Computed values

Calculations on Al5IrTa2 (space group C2/m, no. 12) (uniaxial strain ∥ [010]: +2.4%) with r2SCAN+SOC yield a calculated E_gap of 0.00 eV.

Calculations on F6GeLi2 (space group R3, no. 146) with PET-MAD-S 1.6 (machine-learned potential) yield a V/N of 10.6 Å^3/atom. As measured, F6GeLi2 (P321) has a volume of 10.48 Å³/atom (diffraction).

Calculations on Ag5LaSe4 (space group C2/m, no. 12) with PET-OMAD-S (machine-learned potential) yield a VRH shear modulus G of 6.52 GPa, a polycrystalline Young's modulus (Hill) of 18.67 GPa, a polycrystalline Poisson's ratio ν (Hill average) of 0.431, a v_L (polycrystal) of 2.756 km/s, an isotropic aggregate V_S of 0.957 km/s and a Debye temperature (elastic) of 113.6 K.

Calculations on C8H18N2O4 (space group C2/m, no. 12) (under 2 GPa pressure) with r2SCAN+D3(BJ) (remark: doubtful) yield a hole effective mass (harmonic mean over directions) of 3.661 m_0.